Computed values

crystal, space group, case, functional, remark, result, experimental value
CsCl-type cesium bromide, Pm-3m, under biaxial strain of +1.2% in the (110) plane, HSE06@PBE, -, calculated energy gap 5.66 eV, unstrained CsBr (Pm-3m): band gap 7.3 eV
BiSbTe, P3m1, uniaxially strained by +1.5% along [1-100], PET-MAD-S 1.6 (machine-learned potential), -, volume 34.5 Å^3/atom, -
Ba2AgAuBi2, P-6m2, uniaxially strained by -3% along [0001], r2SCAN, -, calculated energy gap 0.00 eV, -
Li2TaNbO6, R3, -, PBE, -, calculated smallest valence-to-conduction band gap at the same k-point 4.162 eV, -
LaFeSe3, Pm-3m, -, LDA, -, volume 20.8 Å^3/atom, -
titanium nitride, -, -, GFN1-xTB (tight binding), without LO-TO splitting, top zone-centre optical mode 283 cm⁻¹, -
GeSiCSn, Pmm2, under 5 GPa, PBEsol, -, a 3.100 angstrom; unit-cell edge length b 4.001 angstrom; c lattice constant 5.489 angstrom; crystallographic density D_x 5.645 g/cm^3; mean nearest-neighbour (NN) spacing 2.076 angstrom; shortest bond length from Sn to its first coordination sphere 2.219 angstrom, -
Co2PtCu, Cm, -, EAM (force field), -, K_0 182 GPa, -
L12 MnPt3, Pm-3m, -, AM05, -, N(E) within ~0.2 eV of E_F 0.821 states/eV per atom; average v_F 4.041 10⁵ m/s; DOS spin polarization near E_F 30.68 %; highest spin moment of any atom 3.664 Bohr magnetons, "ordered moment 3.64 μB (Cu3Au type, for Mn, ordered state)"
GdPtHgZn, F-43m, -, PBE, -, N(E) within ~0.2 eV of E_F 0.571 states/eV per atom; average v_F 6.876 10⁵ m/s; DOS spin polarization near E_F -1.76 %; highest spin moment of any atom 6.799 Bohr magnetons, -
Gd3Ni4Si2P2, Immm, -, PBE+U, -, net magnetic moment μ 1.97 μB/atom, -
WMoSe4, -, sheet, HSE06, "doubtful: the k-points may have missed a band edge, or a crossing of bands", calculated energy gap 0.33 eV, -
ordered In0.6Al0.4As, Cm, under biaxial strain of +0.75% in the (001) plane, r2SCAN, -, largest In–ligand distance in the first coordination shell 2.660 angstrom; ε_⊥ (normal to the (001) plane) -0.628 %, -
SrTl, Pm-3m, -, PBE, doubtful, crystallographic density D_x 6.955 g/cm^3; mean nearest-neighbour (NN) spacing 3.564 angstrom; average nearest-neighbor distance at the 8-coordinate Tl site 3.564 angstrom, -
ZrWS2, Pmm2, -, PBE, -, a 3.300 angstrom; unit-cell edge length b 3.381 angstrom; c lattice constant 5.749 angstrom; crystallographic density D_x 8.782 g/cm^3; mean nearest-neighbour (NN) spacing 2.533 angstrom, -
NbMo2CrN4, P-3m1, -, MACE-MPA-0 (machine-learned potential), -, K_0 385 GPa, -
Ag2ZnGeS4, I-4, under biaxial strain of -1.5% in the (001) plane, GLLB-SC, -, calculated energy gap 2.06 eV, unstrained Ag2ZnGeS4 (phase not stated): band gap 2.5 eV (powder)
SrCaZr2O6, Fm-3m, -, r2SCAN, doubtful, hole effective mass (harmonic mean over directions) 1.282 m0, -
ordered Sc0.5Al0.5N, P3m1, -, PBE, -, CBM effective mass 0.30 m0, -
Ga2AlAs3, P-4m2, -, PBE+D3(BJ), -, CBM effective mass 0.06 m0, -
La2RuTiO6, Fm-3m, at 5 GPa, PET-OMat-S (machine-learned potential), -, volume 12.1 Å^3/atom, -
thenardite (sodium sulfate), Fddd, under biaxial strain of +3% in the (001) plane, PBEsol, -, strain-induced change in total energy 5.269 meV/atom; mean biaxial stress (tension positive) 2.082 GPa, -
CuPb3O4, Fmm2, -, PW91, -, hole effective mass (harmonic mean over directions) 2.751 m0; highest spin moment of any atom 0.422 Bohr magnetons, -
NaBiO2, R-3m, +3% biaxial strain in the (10-10) plane, SevenNet-0+D3(BJ) (machine-learned potential), -, strain-induced change in total energy 9.690 meV/atom; mean biaxial stress (tension positive) 3.314 GPa, -